| Compound | Space group | Case | Theory | Remark | Result | experimental value |
|---|---|---|---|---|---|---|
| tetragonal SnP | - | (001) biaxial strain, ε = -3% | DFT-PBE | - | lowest q = 0 optical phonon frequency ν_opt (minus sign if imaginary) 236.1 cm⁻¹ | - |
| Bi2 Ca1 Mn1 | P4/nmm | (110) biaxial strain, ε = -2% | DFT-PBE | - | net magnetization 0.00 μB/atom | - |
| Mo1 S8 Sn3 | R3̄m | - | PW91 | - | formation enthalpy -0.44 eV/atom | - |
| Br1 Cl1 N2 Th2 | P2₁/m | (001) biaxial strain, ε = +3% | PBE0 | - | computed min. direct gap 4.760 eV | - |
| Al1 Ga4 N5 | R3̄m | - | PET-MAD-S 1.6 (machine-learned potential) | - | formation enthalpy -0.46 eV/atom | - |
| Co1 Ni3 Si8 | R3̄m | (0001) biaxial strain, ε = -0.5% | PET-MAD-S 1.6 (machine-learned potential) | - | V/N 12.7 Å³/atom | - |
| rutile GeO2 | P42/mnm | +1% uniaxial strain along [001] | rigid-ion Morse (force field) | - | lowest q = 0 optical phonon frequency ν_opt (minus sign if imaginary) 210.9 cm⁻¹ | - |
| Lu1 O3 Y1 | P3m1 | uniaxial strain ε = +1.6% along [0001] | DFT-PBEsol | without LO-TO splitting | highest-frequency Γ mode without LO–TO splitting 525 cm⁻¹ | - |
| Ba1 O6 Sr1 Zr2 | P4/mmm | - | HSE06@PBE | - | computed min. direct gap 5.436 eV | - |
| Hf1 Se6 Sn1 W1 | P3m1 | at the lattice parameters of VSnHfSe₆ | DFT (LDA) | - | average DOS within approximately ±0.2 eV of the Fermi level 0.229 states/eV per atom | - |
| Ca1 S3 | Pmm2 | - | DFT-PBEsol | doubtful | average DOS within approximately ±0.2 eV of the Fermi level 0.150 states/eV per atom; average electron speed at the Fermi level 13.80 10⁵ m/s | - |
| Ir2 O6 Pb1 Sr1 | P6̄m2 | - | BLYP | - | average DOS within approximately ±0.2 eV of the Fermi level 0.479 states/eV per atom | - |
| C1 O1 S1 Si2 | Cc | uniaxial strain ε = -2.4% along [010] | DFT-PBEsol | - | V/N 15.4 Å³/atom | - |
| Cd1 I2 | - | 2D sheet | SCAN | - | computed bandgap energy 2.88 eV | - |
| PbCdSSe | P63mc | -1.5% uniaxial strain along [0001] | DFT-PBE | - | lowest q = 0 optical phonon frequency ν_opt (minus sign if imaginary) 11.84 cm⁻¹ | - |
| Nb1 Si4 Ta1 Zr2 | P2/m | (100) biaxial strain, ε = +2% | DFT-r2SCAN | - | longest Si–X distance (X = first-shell neighbor) 2.701 Å; strain along the (100) plane normal -2.730 % | - |
| Pt | Fm-3m | - | DFT-PBEsol | - | mass density 21.58 g/cm^3; ⟨dNN⟩ 2.769 Å; lattice parameter a 3.916 Å; Pt-site bond length averaged over the 12 nearest neighbours 2.769 Å | density = 21.44 g/cm³ (fcc, 298 K), a = 3.924 Å (fcc) |
| S1 Te2 Zn3 | P3m1 | - | DFT-PBE | - | electron band mass 0.09 m_e | - |
| Mo4 Se3 Te5 | Pm | (001) biaxial strain, ε = -3% | GLLB-SC | doubtful | orientationally averaged effective hole mass (harmonic average) 0.707 m_e | - |
| Zn2PCl | P3m1 | - | PBE+D3(BJ) | - | c44 8.31 GPa; νH 0.339 | - |
| NbZr3O8 | I4/mmm | - | DFT-PBE | - | bulk modulus B0 242 GPa | - |
| Cu4 Sc1 Y3 | Im3̄m | - | DFT-PBE | - | V/N 20.2 Å³/atom | - |
| CuGaS2 | R3m | - | PET-MAD-S 1.6 (machine-learned potential) | - | V/N 17.2 Å³/atom | CuGaS2 (I-42d): volume = 18.75 Å³/atom (diffraction) |
| Cd3 Pd1 | Pm3̄m | - | r2SCAN+rVV10 | - | V/N 18.4 Å³/atom | - |